{"formula": "lead scandium tantalate (Pb2ScTaO6)", "sg": "Pmm2", "xc": "DFT-PBEsol", "volume [Å³ per atom]": 14}
{"formula": "NaBiAg2Cl6", "sg": "R3", "case": "at 6 GPa", "xc": "DFT-PBEsol", "volume [Å³ per atom]": 21}
{"formula": "Y4SeS2", "sg": "R-3m", "xc": "rev-vdW-DF2", "volume [Å³ per atom]": 24}
{"formula": "ordered Cd0.25Hg0.25Zn0.5Te", "sg": "Cm", "case": "(001) biaxial strain, ε = -0.5%", "xc": "DFT-PBEsol", "volume [Å³ per atom]": 31}
{"formula": "SrCu2O3", "sg": "Pmmn", "xc": "PET-MAD-S 1.6 (machine-learned potential)", "volume [Å³ per atom]": 13}
{"formula": "AgMn2SbTe4", "sg": "I-42m", "xc": "SevenNet-l3i5 (machine-learned potential)", "remark": "not the ground state", "volume [Å³ per atom]": 34}
{"formula": "CsCl-type RhIn", "sg": "Pm-3m", "measured": "volume 16.32 Å³/atom (diffraction)", "xc": "DFT-PBEsol", "volume [Å³ per atom]": 16}
{"formula": "Ni3In2", "sg": "P-3m1", "xc": "DFT-PBEsol", "volume [Å³ per atom]": 15}